ordered Ga0.5Al0.5As0.5Sb0.5 [Pmm2] (-2.4% biaxial strain in the (001) plane, other dimensions held) was studied in DFT-r2SCAN, where its energy relative to the unstrained cell equals 14.09 meV/atom and its mean in-plane stress, positive in tension equals -3.813 GPa.
Pt3Au2 [P-3m1] was studied in DFT-PBEsol, where its lowest optical phonon at the zone centre (negative if imaginary) equals 26.55 cm⁻¹.
NiAu2Zn3 [P4/mmm] was studied in DFT-HSE06, where its bulk modulus equals 129 GPa.
RbScTeSe [P1] was studied in DFT-PBEsol, where its static dielectric constant equals 16.1.
MgZrPdAl [F-43m] was studied in PET-OMat-S (machine-learned potential), where its lowest optical phonon at the zone centre (negative if imaginary) equals 100.5 cm⁻¹.
Within DFT-HSE06, PdAgO2 [Pmmm] (+2% biaxial strain in the (001) plane, other dimensions held) is found to have a density of states within about 0.2 eV of the Fermi level of 0.220 states/eV per atom, a mean Fermi velocity of 4.841 10⁵ m/s, an energy relative to the unstrained cell of 9.121 meV/atom and a mean in-plane stress, positive in tension of 5.140 GPa.
ordered LaPtSb0.75As0.25 [Imm2] was studied in DFT-r2SCAN, where its volume equals 24.8 Å³ per atom.
Al5N2As3 [R3m] was studied in r2SCAN-L, where its volume equals 17.4 Å³ per atom.
Al2B2P3As [P3m1] was studied in DFT-PBEsol (remark: without LO-TO splitting), where its highest zone-center phonon frequency equals 711 cm⁻¹.
L12 NiAu3 was studied in DFT-PBEsol, where its resistivity at 300 K equals 4.3 μΩ cm.
Within EAM (force field), FePt2Ni [P4/mmm] (-1.5% uniaxial strain along [001]) is found to have a volume of 12.7 Å³ per atom.
Ruddlesden–Popper Sr4Ti3O10 was studied in TASK, where its theoretical band gap equals 2.71 eV. In experiments on Sr4Ti3O10 (I4/mmm), the band gap is 3.39 eV (film, 49.3 nm, in the basal plane, ellipsometry and reflectivity).